AlTlPAs (P3m1, no. 156), (11-20) facet, 6.2-Å-thick slab by HSE06+D3(BJ) → calculated minimum vertical band gap 1.495 eV
ZnPS3 (C2/m, no. 12), free-standing 2D crystal, 2L by PBE+D3(BJ) → energy of cleavage 0.3 J m-2
RuZnB4 (Pmm2), (110) surface, 7.3 Å film by DFT-PBE → specific surface energy 0.9 J m-2
Zr3S4Se2 (C2/m, no. 12) by MACE-MPA-0+D3(BJ) (machine-learned potential) → volume per atom 23 Å³ per atom
ordered Ta0.5Nb0.5C (P-6m2, no. 187), (11-20) facet, 9.1-Å-thick slab by DFT-r2SCAN (remark: doubtful: it includes the strain energy of another functional's geometry) → specific surface energy 2.6 J m-2
NiCoSi4 (P4/mmm, no. 123), Cu_Ni center, substitution level 1/4 by DFT-PBEsol → average DOS within approximately ±0.4 eV of the Fermi level 0.183 states/eV per atom
ordered Mg0.5Zn0.5O (P-4m2, no. 115) by DFT (LDA) → volume per atom 11 Å³ per atom
WC-type NbN by DFT (LDA) → average DOS within approximately ±0.2 eV of the Fermi level 0.126 states/eV per atom
AlNaAsI (Fmmm, no. 69), (110) facet, 11.7-Å-thick slab by DFT-PBE → valence band maximum below the vacuum level 4.3 eV
Al2CS (P3m1, no. 156), Si_Al center (4-fold site), substitution level 1/18 by DFT (LDA) → calculated maximum gap around the Fermi energy 1.594 eV, calculated occupied-unoccupied gap 0.000 eV
TaTiHfN3 (P3m1, no. 156), (11-20) facet, 9.2-Å-thick slab by DFT-PBE → calculated band gap 0.0 eV
TiSiO4 (Cmmm, no. 65), (100) facet, 12.6-Å-thick slab by BLYP → electron affinity χ 6.0 eV
MgLiN, slab model of the (101) surface, ≈12-Å-thick layer by DFT-PBEsol → electron affinity χ 2.0 eV
ordered Sc0.4In0.4Al0.2N (R3m, no. 160) by HSE03 → calculated band gap 2.8 eV
cubic Sc2O3, Sc_i^{0} center, periodic cell with 40 atoms by DFT-r2SCAN → largest single-site spin moment (m_max) 0.173 μ_B
ZrHf2S2Se4 (Cm, no. 8), As_S center, substitution level 1/6 by PET-OMat-S+D3(BJ) (machine-learned potential) → energy of substitution 2.5 eV
ZnHgMgTe3 (P3m1, no. 156), (11-20) facet, 9.0-Å-thick slab by DFT-HSE06 → calculated band gap 2.2 eV
TiSi (Cmmm, no. 65), (010) facet, 12.3-Å-thick slab by DFT-PBE → E_vac − E_F 3.6 eV
Li2Si (R-3m), neutral Si vacancy, 24-atom cell by DFT-PBEsol → maximum change in position of a host atom 0.585 angstrom
Mo2Hf (Fd-3m, no. 227), Mo_Hf^{0} center, periodic cell with 24 atoms by DFT-PBEsol → average DOS within approximately ±0.4 eV of the Fermi level 0.638 states/eV per atom
Hf4S4Te3Se (P1) by SevenNet-l3i5 (machine-learned potential) (remark: doubtful: it includes the strain energy of another functional's geometry) → E_f -1.3 eV atom⁻¹
CaMgMn3O8 (Cm) by DFT-PBEsol → largest single-site spin moment (m_max) 2.751 μ_B, Ca2Mn3O8–Mg2Mn3O8 mixing energy (C2/m endmembers as reference) 15.53 meV/atom
Cu2NiSn (Cmcm) by RPBE (remark: doubtful: it includes the strain energy of another functional's geometry) → E_f 0.0 eV atom⁻¹; vs experiment: Cu2NiSn (alloy, Fm-3m): formation enthalpy = -56.39 kJ/mol (298 K, tin solution drop calorimetry)
Ba3MgNb2O9 (P-3m1), neutral Ba vacancy (site 1 of 2), 30-atom cell by DFT-r2SCAN → mean radial shift ⟨Δr⟩ of the defect's first neighbours (negative if inward) 0.022 angstrom, maximum change in position of a host atom 0.065 angstrom
C14 Be2V (P63/mmc) by DFT-PBEsol → lattice parameter a 4.337 angstrom, length of lattice vector c 6.989 angstrom, density 4.024 g/cm3, average distance from each atom to its closest neighbor 2.254 angstrom, smallest interatomic separation 2.107 angstrom; vs experiment: a = 4.39, c = 7.13 Å (MgZn2 type (C14)), density = 3.8 g/cm³ (specific gravity)
ordered AlP0.25As0.5Sb0.25 (P-42m, no. 111), Se_P center, substitution level 1/8 by DFT-r2SCAN → lattice parameter a 5.758 angstrom, length of lattice vector c 5.756 angstrom, average distance from the dopant site to its 4 nearest neighbors 2.582 angstrom, change in average atomic volume 0.279 %
PbAgPt (Imma, no. 74) by DFT (LDA) → volume per atom 19 Å³ per atom
Bi2ScFeO6 (R3) by DFT (LDA) → E_f -2.0 eV atom⁻¹
ordered Hf0.5Ti0.5O2 (I-4m2, no. 119) by DFT-r2SCAN → lattice parameter a 3.887 angstrom, length of lattice vector c 10.04 angstrom, density 6.354 g/cm3, average distance from each atom to its closest neighbor 1.983 angstrom, smallest interatomic separation 1.975 angstrom; vs experiment: Hf0.5Ti0.5O2 (Pbcn): density = 7.21 g/cm³
spinel Cr2CdSe4, Ti_Cr center, 25% Ti doping by DFT-r2SCAN → net spin magnetic moment per cell 10 μ_B, largest single-site spin moment (m_max) 3.208 μ_B
BiSbSe3 (R3m, no. 160) by SevenNet-l3i5+D3(BJ) (machine-learned potential) → volume per atom 27 Å³ per atom
defect chalcopyrite Ga2CdSe4, Bi_Cd center, substitution level 1/5 by DFT-r2SCAN → net spin magnetic moment per cell 0.993 μ_B, largest single-site spin moment (m_max) 0.209 μ_B